{"compound": "Ta", "space_group": "Im-3m", "system": "ε_biax = +1% in the (001) plane", "method": "spline MEAM (force field)", "volume [A^3/atom]": 18.5, "observed": "unstrained Ta (Im-3m): volume = 18.06 Å³/atom (diffraction)"}
{"compound": "cubic BaZrO3", "space_group": "Pm-3m", "system": "-1.5% biaxial strain in the (001) plane", "method": "rigid-ion Morse (force field)", "volume [A^3/atom]": 14.4, "observed": "unstrained BaZrO3 (Pm-3m): volume = 14.73 Å³/atom (diffraction)"}
{"compound": "Re3FeSi4", "space_group": "R3", "method": "PET-OMat-S (machine-learned potential)", "bulk modulus B0 [GPa]": 226}
{"compound": "cubic perovskite RbMgF3", "space_group": "Pm-3m", "method": "PET-MAD-S 1.6 (machine-learned potential)", "volume [A^3/atom]": 13.3}
{"compound": "Li3VO4", "space_group": "Pmn21", "system": "-0.8% uniaxial strain along [010]", "method": "GGA-PBE", "remark": "without LO-TO splitting", "highest phonon wavenumber at q = 0 (without LO–TO splitting) [1/cm]": 823, "observed": "unstrained Li3VO4 (Pmn21): highest zone-centre phonon = 884 cm⁻¹ (powder, infrared absorption)"}
{"compound": "Zr4CN3", "space_group": "Pm-3m", "system": "at a pressure of 7.5 GPa", "method": "PET-MAD-S 1.6 (machine-learned potential)", "volume [A^3/atom]": 12.0}
{"compound": "BiAlSb2Te6", "space_group": "R3m", "system": "ε_biax = +0.8% in the (0001) plane", "method": "r2SCAN+D3(BJ)", "(0001) out-of-plane strain [%]": -0.836}
{"compound": "Pb2OFCl", "space_group": "Cmme", "system": "under biaxial strain of +2.4% in the (001) plane, other dimensions fixed", "method": "GGA-PBE", "mean NN distance [angstrom]": 2.558, "minimum first-shell distance around O [angstrom]": 2.354, "maximum distance from O to its first-shell neighbors [angstrom]": 2.354}
{"compound": "TaCo3", "space_group": "Pm-3m", "system": "same cell size and shape as TaRu3", "method": "PW91", "elastic-constant Debye temperature TD [K]": 307.9}
{"compound": "chalcopyrite CuAlS2", "space_group": "I-42d", "system": "+3% uniaxial deformation along [100]", "method": "GGA-PBE", "unit cell dimension c [angstrom]": 10.45, "crystal density [g/cc]": 3.370, "mean NN distance [angstrom]": 2.301, "minimum first-shell distance around Al [angstrom]": 2.289, "maximum distance from Al to its first-shell neighbors [angstrom]": 2.289, "average lateral strain [%]": -1.076, "observed": "unstrained CuAlS2 (chalcopyrite, I-42d): a = 5.323, c = 10.44 Å (298 K), density = 3.47 g/cm³"}
{"compound": "LaNbO4", "space_group": "I41/a", "system": "-1.5% biaxial strain in the (001) plane", "method": "MACE-MPA-0 (machine-learned potential)", "energy difference ΔE with respect to the unstrained lattice [meV/atom]": 4.550, "mean biaxial stress (tension positive) [GPa]": -3.397}
{"compound": "SnSi4Ge5", "space_group": "I-4", "system": "+2% uniaxial strain along [100], other dimensions held", "method": "HSE06@PBE", "computed band gap Eg [eV]": 0.99}
{"compound": "Ba2TiSnO6", "space_group": "Pmm2", "system": "+0.5% biaxial strain in the (010) plane", "method": "GGA-PBE", "volume [A^3/atom]": 14.2}
{"compound": "AgCuCoSn", "space_group": "F-43m", "method": "GGA-PBE", "total magnetic moment per atom [μB/atom]": 0.17}
{"compound": "ordered Sr0.5Ca0.5HfO3", "space_group": "I-42m", "system": "ε_biax = -1.2% in the (001) plane", "method": "r2SCAN meta-GGA", "(001) out-of-plane strain [%]": 0.598}
{"compound": "FeNiAgPb", "space_group": "P4mm", "method": "DFT-LDA", "D(E) averaged from about 0.2 eV below to about 0.2 eV above EF [states/eV per atom]": 1.014, "⟨vF⟩ [10⁵ m/s]": 2.674, "spin polarisation in the vicinity of the Fermi level [%]": -65.68, "maximum site-projected spin moment [μB]": 2.910}
{"compound": "Y2GeSnO7", "space_group": "Cm", "system": "ε_biax = -1.5% in the (010) plane", "method": "PET-OMat-S (machine-learned potential)", "energy difference ΔE with respect to the unstrained lattice [meV/atom]": 3.435, "mean biaxial stress (tension positive) [GPa]": -2.375}
{"compound": "TaMo3Se8", "space_group": "P-6m2", "system": "ε_biax = -1.6% in the (0001) plane", "method": "PBE+D3(BJ)", "cell length a [angstrom]": 3.264, "unit cell dimension c [angstrom]": 25.50, "crystal density [g/cc]": 7.766, "mean NN distance [angstrom]": 2.535, "minimum first-shell distance around Se [angstrom]": 2.525, "maximum distance from Se to its first-shell neighbors [angstrom]": 2.565}
{"compound": "AuAg3In", "space_group": "R3m", "system": "ε_biax = +0.75% in the (0001) plane", "method": "r2SCAN meta-GGA", "cell length a [angstrom]": 3.045, "unit cell dimension c [angstrom]": 35.03, "crystal density [g/cc]": 11.25, "mean NN distance [angstrom]": 2.894, "minimum first-shell distance around Ag [angstrom]": 2.865, "maximum distance from Ag to its first-shell neighbors [angstrom]": 3.045}
{"compound": "SrZrO2Se", "space_group": "P4/mmm", "method": "GGA-PBE", "GH [GPa]": 59.38, "VRH-averaged elastic modulus E [GPa]": 148.8, "C11 [GPa]": 263.3, "C12 [GPa]": 89.57, "C13 [GPa]": 27.43}
{"compound": "PtSTe", "space_group": "Cm", "system": "ordering with Pm symmetry, 50% of pairs unlike", "method": "PBE+D3(BJ)", "crystal density [g/cc]": 9.740, "mean NN distance [angstrom]": 2.544}
{"compound": "Zr10Al6O", "space_group": "P-31m", "system": "-3.6% biaxial strain in the (11-20) plane", "method": "r2SCAN meta-GGA", "D(E) averaged from about 0.4 eV below to about 0.4 eV above EF [states/eV per atom]": 0.734}
{"compound": "Ir3Ni3Cd8", "space_group": "C2/m", "system": "ε_biax = +0.8% in the (010) plane", "method": "SevenNet-0 (machine-learned potential)", "energy difference ΔE with respect to the unstrained lattice [meV/atom]": 0.724, "mean biaxial stress (tension positive) [GPa]": 0.815}
{"compound": "B2 IrAl", "space_group": "Pm-3m", "method": "LAK", "remark": "without LO-TO splitting", "highest phonon wavenumber at q = 0 (without LO–TO splitting) [1/cm]": 297}